Computed values

[DFT-r2SCAN] Ca2PbF6 [P-6]: shear modulus G = 39 GPa, modulus of elasticity in tension = 102 GPa
[DFT-r2SCAN] TaVC2 [R-3m]: ΔEf = -0.58 eV/atom
[DFT-r2SCAN] Ga3O(NO2)3(NO3)4 [R3]: mean atomic volume = 14.6 Å^3/atom
[DFT-r2SCAN] Rb2Si4O9 [P63/m]: D_calc = 3.77 g/cm3, decomposition energy ΔEd (compound minus competing phases) = 6 meV atom⁻¹, cohesive energy Ec = 5.90 eV/atom; vs experiment: Rb2Si4O9 (amorphous): density = 2.862 g/cm³
[G0W0 with the Wannier-Mott model (from r2SCAN)] LiBaSr2CuSc2O5Te2 [I-4m2] (remark: with the binding by the Wannier-Mott model): computed optical band gap (G0W0-BSE) = 3.13 eV, lowest G₀W₀-BSE excitation energy at Q = 0 = 3.21 eV
[r2SCAN+rVV10] Ta3AlC2 [P63/mmc]: shear modulus G = 173 GPa, modulus of elasticity in tension = 420 GPa
[DFT-r2SCAN] Sc8RuPd5CuAu [P4/nmm]: shear modulus G = 44 GPa, modulus of elasticity in tension = 118 GPa
[r2SCAN+rVV10] NaMgB13C [Ima2]: mean atomic volume = 7.8 Å^3/atom
[DFT-r2SCAN] Ba3(BO3)2 [R-3c]: self-trapping energy of the hole polaron = 0.86 eV, hole polaron level above the VBM = 2.20 eV
[an estimate of Ce³⁺'s light (r2SCAN+U ΔSCF and a learned potential's force constants)] KLuO2 [R-3m]: estimated Ce³⁺ Stokes shift = 0.25 eV, estimated FWHM of each of the two Ce³⁺ emission bands at 300 K = 213 meV
[DFT-r2SCAN] PaAuIn [F-43m]: mean atomic volume = 26.2 Å^3/atom
[DFT-r2SCAN] Rb6Cu3MnTa2Se4S8(012) surface [Fddd]: γ_surf = 0.21 J/m2
[r2SCAN+D4] BiSbO2S [P21/c]: ΔEf = -1.08 eV/atom
[DFT-r2SCAN] Cu3Ge [P63/mmc]: K0 = 145 GPa
[r2SCAN+rVV10] MoSeCl [P-1]: K0 = 42 GPa
[r2SCAN+rVV10] CuSn2As3 [Cmc21]: mean atomic volume = 25.4 Å^3/atom
[DFT-r2SCAN] Mn8Ir9Au5Al4 [Amm2]: ΔEf = -0.56 eV/atom
[DFT-HSE06] MgIn2Se4 [I-4]: computed band-gap energy = 2.30 eV
[DFT-r2SCAN] WZnB [Cmcm]: net magnetic moment μ = 0.00 μB per atom
[DFT-HSE06] NaLaSb2O7 [Imma]: computed band-gap energy = 0.62 eV
[DFT-r2SCAN] K2CdSnO4 [I-4]: mean atomic volume = 18.0 Å^3/atom
[DFT-r2SCAN] CoNb11As4Te12(001) surface [Pm]: γ_surf = 0.47 J/m2
[DFT-r2SCAN] LiLa2AgO4 [P4/mmm], (211) surface: γ_surf = 0.67 J/m2
[DFT-r2SCAN] ScAlO3 [Pna21]: K0 = 178 GPa; vs experiment: ScAlO3 (GdFeO3-type perovskite, Pnma): bulk modulus = 218 GPa (isothermal, from high-pressure compression)
[DFT-r2SCAN] Cs2AgVTeS3 [Cc]: ΔEf = -1.07 eV/atom
[DFT-r2SCAN] SrCu2O2(001) surface [C2/m]: VBM depth below vacuum = 4.45 eV
[r2SCAN+rVV10] LiCa3AlAs2Se2(10-2) surface [P2/m] (remark: may be polar): γ_surf = 0.86 J/m2
[DFT-r2SCAN] BaLa2O4 [Pnma]: mean atomic volume = 17.9 Å^3/atom
[DFT-HSE06] La2Zr2O5Se2 [I4/mmm]: computed band-gap energy = 2.76 eV
[DFT-r2SCAN] ZrTc4Ge2 [P42/mnm]: decomposition energy ΔEd (compound minus competing phases) = 20 meV atom⁻¹, density of states at the Fermi level = 0.53 per eV per atom
[DFT-r2SCAN] SrY2Si3O10 [P-1]: mean atomic volume = 12.9 Å^3/atom; vs experiment: volume = 12.83 Å³/atom (diffraction)
[DFT-HSE06] GaAl3O6 [R-3]: ΔEf = -2.84 eV/atom